Computed values

crystal, symmetry, system, observed, theory, remark, calculated VBM–CBM gap [eV]
cubic strontium zirconate, -, at 6 GPa, -, GGA-PBEsol, -, 3.4
lead iodide (PbI2), -, nanosheet, -, GGA-PBE, -, 2.5
Br6CdCs2Pb, Pmm2, constrained to the Cs2PbZnBr6 lattice, -, HSE06@PBE, -, 2.4
Hf3TiSe8, -, "sheet, +1% uniaxial strain in its plane, at right angles to a shortest lattice vector", -, GGA-PBE, -, 0.2
Se4SnZr, P-3m1, -, -, HSE06@PBE, -, 1.1
W2Se3S, -, "sheet, +1% biaxial strain in its plane", -, HSE06@PBE, -, 1.9
Ge5Si4Sn, Cm, uniaxial strain ε = -1% along [001], -, GGA-PBEsol, -, 0.2
Br2CsISn, Amm2, uniaxial strain ε = +2% along [001], unstrained Br2CsISn (phase not stated): optical gap = 1.65 eV (Tauc plot), GGA-PBEsol, doubtful: the gap is so narrow that the bands may be crossed or inverted, 0.1
cubic hafnium oxide, -, -, HfO2 (phase not stated): band gap = 6.0 eV (gate dielectric), GW (G₀W₀@PBE), -, 5.1
A15 AlMo3, -, (001)-plane biaxial strain: +1.2%, "unstrained AlMo3 (A15, Pm-3n): band gap = 0 eV (a metal, no gap)", GGA-PBE, -, 0.0
B2Te5, I4/m, -, -, HSE03, -, 1.0
C4TaZr3, Pm-3m, -, -, GGA-PBEsol, -, 0.0
zinc-blende AlP, F-43m, -, band gap = 2.5 eV, PBE+D3(BJ), -, 1.7
KLiTe2, P6_3/mmc, -, -, PW91, doubtful: so small a gap may close between the k-points, 0.0
AlAsInSb, Pmm2, -, -, r²SCAN, -, 0.6
BiCrS2Br2, Pmm2, -, -, vdW-DF2, -, 0.0
S6SnSr2V, P-3m1, at 3 GPa, -, GGA-PBE, -, 0.0
SiWO5, I4mm, -, -, HSE06@PBE, -, 3.6
Cd2MgSe4Zn, Amm2, uniaxial strain ε = -3.6% along [100], -, HSE06@PBE, -, 1.8
GaAlN2, P3m1, +1% biaxial strain in the (0001) plane, -, WC, -, 2.5
Ca3Cl3P, Pm-3m, -, -, GGA-PBEsol, -, 1.7
SnSi3O8, Fmm2, -, -, GGA-PBE, -, 3.6
O6Sr2TiZr, P4/mmm, constrained to the Sr2TiRuO6 lattice, -, GGA-PBEsol, -, 2.5
MoS7SeW3, P3m1, (0001)-plane biaxial strain: -1%, -, HSE06@PBE, -, 1.1
BaO6Pb2Sr, Imm2, "[100], [010] shear strain component = +4.5%", -, PBE0@PBE, -, 1.5
CdMgSe2, P3m1, -, -, GGA-PBE, -, 1.3
CaHfKNbO6, F-43m, -, -, HSE, -, 3.9
CoNiO3, R-3, "-4.5% biaxial strain in the (0001) plane, other dimensions held", -, DFT-LDA, -, 0.0
MoSSe, P-6m2, -, "MoSSe (P3m1): optical gap = 1.68 eV (film, 1 layer, photoluminescence)", GW (G₀W₀@LDA), doubtful, 1.0
alpha-bismuth ferrite, -, at 15 GPa, -, LDA+U, -, 2.0
Hf5N6Ta, Amm2, (001)-plane biaxial strain: +1.6%, -, DFT-LDA, -, 0.0
SnTe2Zn, -, nanosheet, -, HSE06@PBE, -, 1.7